DFT results

formula & symmetry & case & theory & remark & result & experimental value \\
\hline
Dy$_{2}$IrNi intermetallic & Fm-3m & +1.5% [001] uniaxial strain & GGA-PBEsol & - & largest local magnetic moment (spin contribution) 4.691 μ_B & - \\
PbVOF$_{4}$ & Fdd2 & - & r²SCAN & - & largest local magnetic moment (spin contribution) 1.040 μ_B & - \\
eskolaite (chromium(III) oxide) & - & pressurized to 10 GPa & LDA & - & largest local magnetic moment (spin contribution) 2.701 μ_B & Cr2O3 (R-3c) at ambient pressure: ordered moment = 2.76 μB (for Cr, extrapolated to 0 K) \\
Sb2VMoO8 & Pc & - & r²SCAN & - & largest local magnetic moment (spin contribution) 1.680 μ_B & - \\
Sr$_{3}$ZrTiRuO$_{9}$ & P3m1 & -2.4% [0001] uniaxial strain & GGA-PBEsol & - & largest local magnetic moment (spin contribution) 1.023 μ_B; strain energy per atom 4.776 meV atom⁻¹; applied uniaxial stress (σ > 0 for tension) -5.116 GPa & - \\
sodium manganese dioxide & P-1 & -0.5% [001] uniaxial strain & r²SCAN & - & largest local magnetic moment (spin contribution) 3.216 μ_B & unstrained NaMnO2 (P-1): ordered moment = 2.92 μB (for Mn, neutron powder diffraction) \\
spinel CdCr2S4 & Fd-3m & -0.5% biaxial strain in the (001) plane & HSE & - & largest local magnetic moment (spin contribution) 2.871 μ_B & unstrained CdCr2S4 (normal cubic spinel, Fd-3m): ordered moment = 3 μB (single crystal, for Cr, 2 K, SQUID magnetometry) \\
Lu2Co12P7 & P-6 & - & GGA-PBE & - & largest local magnetic moment (spin contribution) 0.740 μ_B & - \\
BaCoPtSn$_{2}$ intermetallic & P4/nmm & - & GGA-PBE & - & largest local magnetic moment (spin contribution) 0.770 μ_B & - \\
Sr₂RuCrO₆ & No. 87 & - & r²SCAN & - & largest local magnetic moment (spin contribution) 2.740 μ_B & - \\
Ca$_{2}$CoCrO$_{5}$ (calcium cobalt chromium oxide) & Cc & - & r²SCAN & - & largest local magnetic moment (spin contribution) 2.870 μ_B & - \\
half-Heusler GdNiSb & - & - & HSE & - & largest local magnetic moment (spin contribution) 7.036 μ_B & - \\
FeAlO$_{3}$ (iron aluminum oxide) & R32 & pressurized to 2 GPa & r²SCAN & - & largest local magnetic moment (spin contribution) 3.779 μ_B & - \\
Li3MgNi4O8 & R-3m & - & r²SCAN & - & largest local magnetic moment (spin contribution) 1.620 μ_B & - \\
NaMnH$_{3}$ (sodium manganese hydride) & Pm-3m & +0.75% equibiaxial strain in (111) & MS2 & not the ground state & largest local magnetic moment (spin contribution) 3.993 μ_B & - \\
cubic rubidium hexafluoromanganate(IV) & - & +1.6% equibiaxial strain in (111) & LDA & - & largest local magnetic moment (spin contribution) 2.496 μ_B & - \\
Li4RuIrO6 & C2 & - & GGA-PBE & - & largest local magnetic moment (spin contribution) 1.665 μ_B & - \\
CaCo$_{6}$Sb$_{3}$As & P-6m2 & - & GGA-PBE & - & largest local magnetic moment (spin contribution) 0.340 μ_B & - \\
Zr$_{3}$Co$_{3}$C$_{5}$ (zirconium cobalt carbide) & P6$_{3}$/mmc & - & GGA-PBE & - & largest local magnetic moment (spin contribution) 0.000 μ_B & - \\
vanadium(II) fluoride & P4$_{2}$/mnm & - & HSE03 & - & largest local magnetic moment (spin contribution) 2.731 μ_B & - \\
chromium tribromide & R-3 & -1.5% equibiaxial strain in (0001) & PBE0 & - & largest local magnetic moment (spin contribution) 3.093 μ_B & unstrained CrBr3 (rhombohedral BiI3 type, R-3): ordered moment = 2.83 μB (for Cr, polarized neutron diffraction) \\
Sr$_{3}$LaVO$_{6}$ (strontium lanthanum vanadium oxide) & C2/c & - & r²SCAN & - & largest local magnetic moment (spin contribution) 1.760 μ_B & - \\
MnCl2 & P-3m1 & - & GGA-PBEsol & not the ground state & largest local magnetic moment (spin contribution) 4.471 μ_B & - \\
PbFe$_{2}$SnO$_{6}$ (lead iron tin oxide) & R3 & - & TPSS & - & largest local magnetic moment (spin contribution) 3.776 μ_B & - \\